## tetragonal SrMgPF (P4/nmm, tetragonal)
HSE06 results
cell length a: 4.182 Å
length of lattice vector c: 9.092 Å
crystal density: 3.381 g/cc
nearest-neighbor distance averaged over all atoms: 2.536 Å
avg. distance from Mg to its 4 NNs: 2.575 Å

## LiCuAl2Se4 (I-4)
HSE06 results
cell length a: 5.717 Å
length of lattice vector c: 10.95 Å
crystal density: 4.088 g/cc
nearest-neighbor distance averaged over all atoms: 2.417 Å
avg. distance from Se to its 4 NNs: 2.442 Å

## monoclinic BiTeSe (C2/m, monoclinic)
PBEsol results
cell length a: 15.05 Å
b-axis length: 4.298 Å
length of lattice vector c: 5.837 Å
crystal density: 7.344 g/cc
nearest-neighbor distance averaged over all atoms: 2.821 Å
β angle of the conventional unit cell: 95.57 degrees

## hexagonal Cu2SnSb (P-6m2, hexagonal)
r2SCAN results
cell length a: 4.171 Å
length of lattice vector c: 5.050 Å
crystal density: 8.024 g/cc
nearest-neighbor distance averaged over all atoms: 2.617 Å
avg. distance from Sb to its 6 NNs: 2.717 Å

## alpha-Ti (P63/mmc, hexagonal)
r2SCAN results
cell length a: 2.936 Å
length of lattice vector c: 4.634 Å
crystal density: 4.594 g/cc
nearest-neighbor distance averaged over all atoms: 2.871 Å
avg. distance from Ti to its 12 NNs: 2.904 Å
lab value: a = 2.95, c = 4.684 Å (α, hP2, 298 K), density = 4.5 g/cm³ (α, hexagonal)

## tetragonal CrFe2Ru (I-4m2, tetragonal)
PBEsol results
remark: doubtful
cell length a: 3.588 Å
length of lattice vector c: 7.088 Å
crystal density: 9.636 g/cc
nearest-neighbor distance averaged over all atoms: 2.522 Å
avg. distance from Fe to its 12 NNs: 2.527 Å

## Mg2Ga2S5, 2D sheet, bilayer, parallel stacking, S above subsurface S
HSE06+D3 results
cell length a: 3.686 Å
nearest-neighbor distance averaged over all atoms: 2.336 Å
thickness t measured between outermost atomic centres: 27.29 Å
center-to-center interlayer distance: 15.28 Å

## FeB-type TiSi
r2SCAN results
cell length a: 6.507 Å
b-axis length: 3.635 Å
length of lattice vector c: 4.992 Å
crystal density: 4.273 g/cc
nearest-neighbor distance averaged over all atoms: 2.477 Å
avg. distance from Ti to its 7 NNs: 2.620 Å
lab value: a = 6.55, b = 3.64, c = 4.99 Å (published cell of synthetic TiSi, on the paper's own axes), density = 4.24 g/cm³ (yeite, FeB type, single crystal, calculated from EBSD cell and empirical formula)

## rock-salt KBr (Fm-3m, cubic)
r2SCAN results
cell length a: 6.609 Å
crystal density: 2.738 g/cc
nearest-neighbor distance averaged over all atoms: 3.304 Å
avg. distance from Br to its 6 NNs: 3.304 Å
lab value: a = 6.6 Å (NaCl type, 298 K), density = 2.749 g/cm³ (cubic, 298 K)

## Rh4Ni (I4/mmm)
r2SCAN results
cell length a: 2.680 Å
length of lattice vector c: 18.31 Å
crystal density: 11.87 g/cc
nearest-neighbor distance averaged over all atoms: 2.608 Å
avg. distance from Ni to its 12 NNs: 2.600 Å

## TiAl2 (Cmmm)
PBEsol results
cell length a: 3.902 Å
b-axis length: 12.06 Å
length of lattice vector c: 3.970 Å
crystal density: 3.622 g/cc
nearest-neighbor distance averaged over all atoms: 2.711 Å
avg. distance from Al to its 12 NNs: 2.802 Å
lab value: a = 3.959, b = 12.094, c = 4.032 Å (diffraction, on the paper's own axes); TiAl2 (I41/amd): density = 3.512 g/cm³ (X-ray density)

## antiperovskite Sr3SnO (Pm-3m)
r2SCAN results
cell length a: 5.146 Å
crystal density: 4.844 g/cc
nearest-neighbor distance averaged over all atoms: 2.786 Å
avg. distance from Sr to its 2 NNs: 2.573 Å
lab value: a = 5.139 Å (cubic antiperovskite, single crystal, literature diffraction value), density = 4.78 g/cm³ (perovskite type)